BiSCl (Pnma) | r2SCAN+rVV10 | computed minimum direct band gap: 2.20 eV | computed band gap with SOC: 1.45 eV [lab value: band gap 1.89 eV (experimental value quoted from Springer Materials)]
TlBi2InO6 (thallium bismuth indium oxide) (R3) | HSE06 hybrid DFT | computed minimum direct band gap: 3.42 eV | computed band gap with SOC: 3.19 eV | computed lowest direct bandgap including spin-orbit interaction: 3.30 eV
Cs2InAcBr6 (P21/c) | r2SCAN+rVV10 | computed minimum direct band gap: 3.46 eV | computed band gap with SOC: 3.35 eV
C7H4IN (P21/c) | HSE06 hybrid DFT | computed minimum direct band gap: 3.98 eV | computed band gap with SOC: 3.87 eV | computed lowest direct bandgap including spin-orbit interaction: 3.92 eV
KZn(HSO4)(SO4)·2H2O (P1) | HSE06 hybrid DFT | computed minimum direct band gap: 7.08 eV | computed band gap with SOC: 6.97 eV
Ba2CaWO6 (barium calcium tungsten oxide) (I4/m) | HSE06 hybrid DFT | computed minimum direct band gap: 4.36 eV | computed band gap with SOC: 4.33 eV | computed lowest direct bandgap including spin-orbit interaction: 4.35 eV [lab value: optical gap 3.6 eV (at room temperature, from the onset of optical absorption)]
CsMg2Zn2P3 (P-4m2) | HSE06 hybrid DFT | computed minimum direct band gap: 2.02 eV | computed band gap with SOC: 1.81 eV
K2TcI2Br4 (C2/m) | HSE06 hybrid DFT | computed minimum direct band gap: 2.36 eV
SrBi2S4 (strontium bismuth sulfide) (R-3m) | HSE06 hybrid DFT | computed minimum direct band gap: 1.76 eV | computed band gap with SOC: 1.10 eV | computed lowest direct bandgap including spin-orbit interaction: 1.10 eV
K2LiSrBr5 (potassium lithium strontium bromide) (Cmc21) | HSE06 hybrid DFT | computed minimum direct band gap: 5.54 eV | computed band gap with SOC: 5.40 eV | computed lowest direct bandgap including spin-orbit interaction: 5.40 eV
C26H36Cd2N2Se6 (P-1) | r2SCAN+rVV10 | computed minimum direct band gap: 2.81 eV
Li2MnSnCl6 (R3) | HSE06 hybrid DFT | computed minimum direct band gap: 4.38 eV | computed band gap with SOC: 4.17 eV